indium monosulfide (InS) [C2/m], +1% biaxial strain in the (010) plane
functional: CHGNet 0.3.0+D3(BJ) (machine-learned potential)
remark: doubtful: it relaxed to a cell whose proportions differ from the given one's by over 8%
lowest zone-centre optic mode frequency (negative when imaginary): 30.27 cm⁻¹

Ce₂ZrO₆ [P3̄m1]
functional: PBEsol
calculated lowest direct bandgap: 1.867 eV

MnFeNi6 [P4/mmm], -0.5% biaxial strain in the (001) plane
functional: SCAN
mean density of states in a window of roughly ±0.2 eV centred on E_F: 0.438 states/eV per atom
spin polarisation near the Fermi level: -33.60 %
largest atomic spin magnetic moment: 3.607 μB

Ga2Al3As5 [I-4m2], +0.8% biaxial strain in the (001) plane
functional: GFN1-xTB (tight binding)
atomic volume: 22.7 Å³/atom

La₂GaAlSe₆ [C2/m]
functional: LDA
remark: doubtful: the gap is so narrow that the bands may be inverted
CBM effective mass: 0.24 mₑ

InAuSb₂ [P3m1]
functional: PBE
remark: without LO-TO splitting
highest-frequency Γ mode without LO–TO splitting: 157 cm⁻¹

VWO₅ [Cc]
functional: PBE
largest atomic spin magnetic moment: 0.868 μB

ScInGa₂O₆ [P3̄m1]
functional: PBE
lattice constant a: 3.349 Å
c lattice constant: 12.04 Å
density: 5.611 g/cc
average nearest-neighbor distance: 2.005 Å
minimum first-shell distance around O: 1.934 Å
distance from O to its farthest first-shell neighbor: 2.214 Å

Al₃B₃N₅As [Cm]
functional: PBEsol
hole effective mass (harmonic mean over directions): 0.572 mₑ

GaAlSb₂ [Cm]
functional: HSE06@PBE
calculated E_g: 1.15 eV

Al2NP [Pmc21]
functional: PBEsol0
calculated E_g: 2.01 eV

InGaN₂ [P6₃mc], at 6 GPa
functional: PBEsol
hole effective mass (harmonic mean over directions): 0.691 mₑ

Pb₂TiMoO₆ [Fm3̄m]
functional: SevenNet-l3i5 (machine-learned potential)
atomic volume: 13.0 Å³/atom

zirconium monosilicide (ZrSi) [Cmmm], on the lattice of TiSi
functional: PBE
bulk modulus B_0: 251 GPa

Cd₃PSb [Pmm2], +1% biaxial strain in the (001) plane, other dimensions held
functional: PBEsol
mean density of states in a window of roughly ±0.2 eV centred on E_F: 0.190 states/eV per atom
E_strained − E_unstrained: 1.352 meV per atom
direction-averaged in-plane stress σ_ip (positive for tension): 1.086 GPa

nickel bromide (NiBr₂) [R3̄m]
functional: rev-vdW-DF2
elastic modulus C44: 6.01 GPa
largest atomic spin magnetic moment: 1.346 μB
Poisson's ratio (Voigt–Reuss–Hill average): 0.272
observed: ordered moment = 2 μB (for Ni)

TlGaSeTe [P4mm], at 4 GPa
functional: PBEsol
mean density of states in a window of roughly ±0.2 eV centred on E_F: 0.406 states/eV per atom
average electron speed at the Fermi level: 8.018 10⁵ m/s

Au₄Cd [R3̄m]
functional: PBE
density: 16.17 g/cc
average nearest-neighbor distance: 2.938 Å
lattice constant a: 2.989 Å
c lattice constant: 35.86 Å
average distance from the Cd site to its 12 nearest neighbors: 2.980 Å

In₃GaSe₂S₂ [R3m], +2% biaxial strain in the (0001) plane
functional: PBE+D3(BJ)
CBM effective mass: 0.18 mₑ

copper gallium oxide (CuGaO₂) [Cmc2₁], at 7.5 GPa
functional: LDA
remark: doubtful
mean density of states in a window of roughly ±0.2 eV centred on E_F: 0.119 states/eV per atom

MgIn₂SnO₆ [P6̄m2]
functional: PBEsol
atomic volume: 12.7 Å³/atom

CdInGaTe₄ [P222]
functional: MACE-MPA-0 (machine-learned potential)
VRH shear modulus G: 12.78 GPa
Young's modulus (Voigt–Reuss–Hill average): 33.08 GPa
Poisson's ratio (Voigt–Reuss–Hill average): 0.295
polycrystalline longitudinal elastic wave velocity v_l: 2.859 km/s
transverse acoustic velocity v_T in polycrystalline form: 1.542 km/s
Debye temperature from elastic constants: 155.7 K

Rb3BrI2 [P-3m1]
functional: MACE-MPA-0 (machine-learned potential)
VRH shear modulus G: 4.95 GPa
Young's modulus (Voigt–Reuss–Hill average): 12.81 GPa
elastic modulus C11: 16.45 GPa
elastic modulus C12: 6.38 GPa
elastic modulus C13: 8.23 GPa
elastic modulus C33: 15.26 GPa

SnGeSe₂ [R3̄m], +2.4% uniaxial strain along [11-20]
functional: PET-OMat-S (machine-learned potential)
remark: without LO-TO splitting
highest-frequency Γ mode without LO–TO splitting: 147 cm⁻¹